DFT results

With WC, we obtain for neutral antisite Al on the Ca sublattice (Al$_{Ca}$) in C15 CaAl$_{2}$ (24-atom supercell) an electronic density of states near the Fermi level (within about 0.4 eV) of 0.508 states/eV per atom.
Calculations on 1T-PtSe2 in P-3m1 with DFT (LDA) yield an electronic density of states near the Fermi level (within about 0.4 eV) of 0.267 states/eV per atom.
Calculations on a sheet of 2H-WS2 in P63/mmc (4 layers) with rev-vdW-DF2 yield a mean nearest-neighbour distance of 2.417 Å, a separation of the outermost nuclei along the surface normal of 21.83 Å and an average interlayer spacing of 6.226 Å.
Calculations on Ti$_{2}$TaVO$_{8}$ in P1, #1 with LDA+U yield a total magnetic moment per atom of 0.17 Bohr magnetons per atom.
With revPBE+D3(BJ), we obtain for ordered Cs$_{0.5}$Li$_{0.5}$Br in P4/nmm, #129 a cell volume per atom of 33.6 Å3/atom.
With rVV10, we obtain for AgBP$_{2}$S$_{6}$ in C2, #5 a cell volume per atom of 21.1 Å3/atom.
With DFT-PBEsol, we obtain for an Al atom occupying a Si lattice site (Al$_{Si}$) (6-fold site) in ordered Sn$_{0.5}$Ge$_{1.5}$SiN$_{4}$ in R3m, #160 (1-in-4 replacement) a substitutional energy of 1.04 eV.
Calculations on the (11-20) surface of FeCoNi in P3m1 (3.7 Å film) with DFT-PBEsol yield a surface energy per unit area of 2.67 J/m².
Calculations on TiTaGe$_{2}$Si$_{2}$ in C2, #5 with DFT (r2SCAN) yield an electronic density of states near the Fermi level (within about 0.4 eV) of 0.302 states/eV per atom.
With PW91, we obtain for cubic magnesium germanide(111) (film thickness 14.7 Å) a calculated bandgap of 0.45 eV. In the lab, bulk Mg2Ge (Fm-3m) shows a band gap of 0.54 eV (polycrystal).
Calculations on the (11-20) surface of Sn2Si3C2Ge3 in R3m (3.7 Å film) with DFT-PBEsol yield a surface energy per unit area of 0.53 J/m².
Calculations on a sheet of Sn2BiSb3Te8 in Pm (1 layer) with rev-vdW-DF2 yield a mean nearest-neighbour distance of 3.066 Å, a separation of the outermost nuclei along the surface normal of 11.23 Å, a lattice parameter a of 4.355 Å and a unit cell dimension b of 7.552 Å.